First-principles data

r²SCAN-L run on Ga1 Hf4 In1 O2 [P-6m2, hexagonal] finished: volume = 15.9 Å³/atom
r²SCAN run on In1 Pt1 Zr1 [P-62m, hexagonal] finished: elastic constant C33 = 191.3 GPa, elastic constant C44 = 83.51 GPa, Poisson's ratio (Hill average) = 0.309, longitudinal speed of sound in a polycrystal = 4.630 km/s, transverse speed of sound in a polycrystal = 2.434 km/s, elastic Debye temperature = 300.7 K
PBEsol+U run on Ba1 Co2 F6 [P-31m, trigonal], +0.8% uniaxial strain along [11-20] finished: net moment = 0.67 μB/atom
OFR2 run on Zr3In2Ga [P4/mmm] finished: energy of formation = -0.46 eV/atom
r²SCAN run on Ba1 Pb3 S4 [Cmmm, orthorhombic], +1.6% uniaxial strain along [010], other dimensions held (remark: doubtful) finished: mean electronic relative permittivity = 9.737, long-wavelength refractive index (mean over directions) = 3.120
rVV10 run on SnTiO3 [P21/m], +1.2% biaxial strain in the (010) plane (remark: without LO-TO splitting) finished: top optical phonon = 749 cm-1; vs measured: unstrained SnTiO3 (R-3): highest zone-centre phonon 706 cm⁻¹ (powder, 300 K, Raman)
HISS run on C49 ZrSi2 finished: theoretical band gap = 0.00 eV; vs measured: band gap 0 eV (metallic, no gap)
BLYP run on Sr2ZnCuAs2 [P-6m2] finished: volume = 24.8 Å³/atom